PBE gives orthorhombic ErTi2Fe3Ge3 in Ima2 a lattice constant a of 7.246 Å, a lattice constant b of 11.26 Å and a lattice constant c of 6.588 Å.

PBE+D3(BJ) predicts that tetragonal CdHgBr4 in P-4m2 (-0.75% biaxial strain in the (001) plane) has a lattice constant a of 4.143 Å, a lattice constant c of 11.54 Å, a density of 5.305 g/cm³, a mean distance to the nearest neighbour of 2.647 Å, a shortest distance from Cd to its first shell of neighbours of 2.630 Å and a longest distance from Cd to its first shell of neighbours of 2.630 Å.

LDA gives orthorhombic VTaSi2 in Pmmm (at 20 GPa) a lattice constant a of 3.261 Å, a lattice constant b of 3.708 Å, a lattice constant c of 4.194 Å, a density of 9.432 g/cm³, a mean distance to the nearest neighbour of 2.469 Å and a shortest distance from V to its first shell of neighbours of 2.469 Å.

PBEsol predicts that trigonal CdZnO2 in P3m1 has a lattice constant a of 3.384 Å, a lattice constant c of 11.25 Å, a density of 6.243 g/cm³, a mean distance to the nearest neighbour of 2.041 Å, a shortest distance from O to its first shell of neighbours of 1.942 Å and a longest distance from O to its first shell of neighbours of 2.202 Å.

LDA gives hexagonal Au2AgAl in P-6m2 (at 0.5 GPa) a lattice constant a of 3.931 Å, a lattice constant c of 16.60 Å, a density of 11.86 g/cm³, a mean distance to the nearest neighbour of 2.635 Å and a mean distance from the Al site to its 6 nearest neighbours of 2.643 Å.

PBE predicts that monoclinic Sn2GeSi in C2/m (+3% biaxial strain in the (100) plane) has a lattice constant a of 14.04 Å, a lattice constant b of 4.442 Å, a lattice constant c of 7.826 Å, a density of 4.677 g/cm³, a mean distance to the nearest neighbour of 2.584 Å and a shortest distance from Sn to its first shell of neighbours of 2.696 Å.

r2SCAN gives GeSb2Te4 in I-4m2 a lattice constant a of 6.080 Å, a lattice constant c of 12.04 Å, a density of 6.165 g/cm³ and a mean distance to the nearest neighbour of 3.009 Å. In the lab, GeSb2Te4 (stable, layered, R-3m) shows a density of 6.467 g/cm³ (calculated from lattice parameters).

PBE predicts that monoclinic Ti4PtPd3Si8 in Pm has a lattice constant a of 6.544 Å, a lattice constant b of 3.644 Å, a lattice constant c of 10.12 Å, a density of 6.526 g/cm³, a mean distance to the nearest neighbour of 2.494 Å and a β of the conventional cell of 101.1 °.

PBEsol predicts that tetragonal zirconia (ZrO2) in P4_2/nmc has a lattice constant a of 3.587 Å, a lattice constant c of 5.176 Å, a density of 6.145 g/cm³, a mean distance to the nearest neighbour of 2.077 Å, a shortest distance from O to its first shell of neighbours of 2.077 Å and a longest distance from O to its first shell of neighbours of 2.077 Å. Experimentally, it has a = 3.592, c = 5.179 Å (diffraction) and a density of 6.1 g/cm³ (tetragonal, theoretical density).

PBEsol predicts that Ru7Co in P4/mmm (+1.6% uniaxial strain along [001]) has a lattice constant a of 5.252 Å, a lattice constant c of 3.789 Å, a density of 12.18 g/cm³, a mean distance to the nearest neighbour of 2.605 Å, a shortest distance from Ru to its first shell of neighbours of 2.584 Å and a longest distance from Ru to its first shell of neighbours of 2.674 Å.

r2SCAN gives AlB2-type YB2 in P6/mmm a lattice constant a of 3.301 Å, a lattice constant c of 3.862 Å, a density of 5.036 g/cm³ and a mean distance to the nearest neighbour of 2.175 Å. Measurements on it find a = 3.298 Å (AlB2 type) and a density of 5.05 g/cm³ (AlB2 type, calculated from the unit cell).

PBE+D3(BJ) predicts that 1T-tin diselenide in P-3m1 has a lattice constant a of 3.834 Å, a lattice constant c of 6.002 Å, a density of 6.012 g/cm³ and a mean distance to the nearest neighbour of 2.727 Å. When SnSe2 (P-3m1) is measured, a = 3.81, c = 6.14 Å (single crystal) and the density is 6.01 g/cm³ (trigonal).

r2SCAN predicts that orthorhombic Cd4SeTe3 in Pmm2 (-4.5% biaxial strain in the (100) plane) has a lattice constant a of 4.783 Å, a lattice constant b of 8.728 Å, a lattice constant c of 6.142 Å, a density of 5.903 g/cm³, a mean distance to the nearest neighbour of 2.712 Å and a shortest distance from Te to its first shell of neighbours of 2.773 Å.

r2SCAN predicts that monoclinic Pb3Cd2Se5 in C2/m (-2% biaxial strain in the (001) plane) has a lattice constant a of 12.93 Å, a lattice constant b of 5.944 Å, a lattice constant c of 9.428 Å, a density of 7.850 g/cm³, a mean distance to the nearest neighbour of 2.843 Å and a shortest distance from Cd to its first shell of neighbours of 2.754 Å.

rev-vdW-DF2 gives orthorhombic WSnSe4 in Pmn2_1 a lattice constant a of 3.586 Å, a lattice constant b of 6.924 Å, a lattice constant c of 11.86 Å, a density of 6.974 g/cm³, a mean distance to the nearest neighbour of 2.553 Å and a shortest distance from Sn to its first shell of neighbours of 2.715 Å.

PBE gives rhombohedral Na3GdBr6 in R3 a lattice constant a of 7.462 Å, a lattice constant c of 20.20 Å, a density of 3.610 g/cm³, a mean distance to the nearest neighbour of 2.886 Å, a shortest distance from Br to its first shell of neighbours of 2.841 Å and a longest distance from Br to its first shell of neighbours of 3.112 Å.

PBEsol predicts that monoclinic Pd4GeSi in C2/m (-3.6% biaxial strain in the (001) plane) has a lattice constant a of 6.939 Å, a lattice constant b of 3.795 Å, a lattice constant c of 7.442 Å, a density of 9.540 g/cm³, a mean distance to the nearest neighbour of 2.418 Å and a shortest distance from Pd to its first shell of neighbours of 2.400 Å.

PBEsol gives rhombohedral SnSi4C5 in R3m a lattice constant a of 3.175 Å, a lattice constant c of 39.17 Å, a density of 4.240 g/cm³, a mean distance to the nearest neighbour of 1.901 Å, a shortest distance from Sn to its first shell of neighbours of 2.052 Å and a longest distance from Sn to its first shell of neighbours of 2.192 Å.

r2SCAN gives tetragonal Sn3STe2 in I4/mmm a lattice constant a of 4.398 Å, a lattice constant c of 18.51 Å, a density of 5.966 g/cm³ and a mean distance to the nearest neighbour of 2.993 Å.

rev-vdW-DF2 predicts that trigonal Ge2SbAuTe5 in P3m1 (+2% biaxial strain in the (0001) plane) has a lattice constant a of 4.330 Å, a lattice constant c of 15.51 Å, a density of 7.267 g/cm³, a mean distance to the nearest neighbour of 2.960 Å, a shortest distance from Ge to its first shell of neighbours of 2.968 Å and a longest distance from Ge to its first shell of neighbours of 3.030 Å.

PBEsol gives rhombohedral InGaNAs in R3m a lattice constant a of 3.754 Å, a lattice constant c of 18.51 Å, a density of 6.032 g/cm³ and a mean distance to the nearest neighbour of 2.129 Å.

PBEsol gives wurtzite GaSb in P63mc (-2.4% uniaxial strain along [11-20]) a lattice constant a of 4.307 Å, a lattice constant c of 7.126 Å, a density of 5.647 g/cm³, a mean distance to the nearest neighbour of 2.625 Å, a shortest distance from Sb to its first shell of neighbours of 2.625 Å and a longest distance from Sb to its first shell of neighbours of 2.652 Å. In the lab, unstrained GaSb (F-43m) shows a density of 5.6137 g/cm³ (single crystal, 298 K).

r2SCAN gives tetragonal PbZnSiSe4 in I-4 a lattice constant a of 5.482 Å, a lattice constant c of 13.53 Å, a density of 5.035 g/cm³ and a mean distance to the nearest neighbour of 2.414 Å.

PBEsol predicts that SnAsGe2 in Pmm2 has a lattice constant a of 5.361 Å, a lattice constant b of 5.383 Å, a lattice constant c of 2.887 Å, a density of 6.755 g/cm³, a mean distance to the nearest neighbour of 2.756 Å and a shortest distance from Ge to its first shell of neighbours of 2.733 Å.